{"formula": "Ta3Mo", "sg": "P4/mmm", "case": "-2.25% biaxial strain in the (001) plane", "xc": "EAM (force field)", "volume [Å³/atom]": 17.0}
{"formula": "PbGeO3", "sg": "Pm-3m", "xc": "DFT-r2SCAN", "volume [Å³/atom]": 11.3, "expt.": "PbGeO3 (R-3): volume 17.08 Å³/atom (293 K, diffraction)"}
{"formula": "MgGeP2", "sg": "Pna21", "xc": "DFT-r2SCAN", "volume [Å³/atom]": 22.1}
{"formula": "fluorite-type platinum dialuminide", "sg": "Fm-3m", "xc": "SevenNet-0 (machine-learned potential)", "volume [Å³/atom]": 17.5, "expt.": "volume 17.20 Å³/atom (diffraction)"}
{"formula": "hexagonal MnMoCS", "sg": "P-6m2", "xc": "MACE-MPA-0 (machine-learned potential)", "volume [Å³/atom]": 12.1}
{"formula": "tetragonal SnF2 (stannous fluoride)", "sg": "P41212", "case": "relaxed from P41212", "xc": "DFT-PBE", "volume [Å³/atom]": 19.4, "expt.": "SnF2 (P212121): volume 18.11 Å³/atom (diffraction)"}
{"formula": "rhombohedral lanthanum oxyfluoride", "xc": "SevenNet-l3i5 (machine-learned potential)", "volume [Å³/atom]": 16.2, "expt.": "volume 15.96 Å³/atom (diffraction)"}
{"formula": "monoclinic Ti7NiSi8", "sg": "Cm", "case": "pressure: 16 GPa", "xc": "DFT-PBE", "volume [Å³/atom]": 13.4}
{"formula": "orthorhombic SnCoZr2Ge3", "sg": "Cmcm", "xc": "DFT-PBE", "volume [Å³/atom]": 18.3}
{"formula": "tetragonal Cs3VO4 (cesium orthovanadate)", "sg": "I-42m", "xc": "DFT (LDA)", "volume [Å³/atom]": 23.9}
{"formula": "rhombohedral Bi2RuFeO6", "sg": "R3", "case": "ε_biax = -1% in the (11-20) plane", "xc": "SevenNet-0 (machine-learned potential)", "volume [Å³/atom]": 13.0}
{"formula": "monoclinic Ti2WSi2Ge4", "sg": "C2", "xc": "MACE-MPA-0 (machine-learned potential)", "volume [Å³/atom]": 15.0}
{"formula": "rhombohedral TaCu", "sg": "R-3m", "case": "ε_biax = +1.5% in the (0001) plane", "xc": "DFT-PBEsol", "volume [Å³/atom]": 15.4}
{"formula": "orthorhombic Sn2AsF", "sg": "Pmn21", "case": "pressure: 1 GPa", "xc": "rev-vdW-DF2", "volume [Å³/atom]": 24.5}
{"formula": "anti-Ruddlesden-Popper Ca4P2O", "xc": "PBEsol+D4+SOC", "volume [Å³/atom]": 20.8}
{"formula": "trigonal ordered In0.5Ga0.5Sb", "sg": "P3m1", "case": "pressure: 6 GPa", "xc": "SevenNet-l3i5 (machine-learned potential)", "volume [Å³/atom]": 29.3}